First-principles data

Compound  Space group  System  expt.  Theory  Remark  Volume [Å3/atom]
Hf2VS2Se4  Cm  +1% biaxial strain in the (001) plane  -  r²SCAN+D3(BJ)  -  22.9
Fe₃MnNi₁₂  P4/mmm, tetragonal  -  -  HISS  -  11.3
ordered Be₂MgSe₀.₅Te₂.₅  Cm, monoclinic  pressure: 2 GPa  -  PET-MAD-S 1.6 (machine-learned potential)  -  24.1
Ba₂Rh₂Zn  R3̄m, rhombohedral  +1.6% biaxial strain parallel to (101̄0)  -  PET-OMat-S (machine-learned potential)  -  35.5
ordered BaZr₀.₅Ti₀.₅O₃  P4/mmm, tetragonal  -  -  rigid-ion Morse (force field)  -  13.9
C4H5N3O2  P1  at 2 GPa  C4H5N3O2 (P1) at ambient pressure: volume 9.69 Å³/atom (105 K, diffraction)  PET-OMat-S+D3(BJ) (machine-learned potential)  doubtful: it relaxed to a cell whose proportions differ from the given one's by over 8%  8.5
BaO  P6₃mc, hexagonal  -  -  DFT-PBEsol  -  23.6
ordered Mg₀.₅Zn₀.₅O  P3m1, trigonal  under uniaxial strain of +1.5% in the [112̄0] direction  -  PET-OMAD-S (machine-learned potential)  -  11.9
KCoF3  P4/mmm  +1.5% uniaxial strain along [001]  unstrained KCoF3 (Pm-3m): volume 13.49 Å³/atom (diffraction)  SevenNet-l3i5 (machine-learned potential)  -  13.8
Ca2TiBiSe6  R-3  -  -  DFT-PBEsol  -  26.4
ZnP₂  Pna2₁, orthorhombic  -  ZnP2 (P41212): volume 19.99 Å³/atom (diffraction)  DFT-r2SCAN  -  19.6
Cu₂CdHfSe₄  I4̄2m, tetragonal  under uniaxial strain of -1% in the [001] direction  -  DFT-HSE06  -  24.7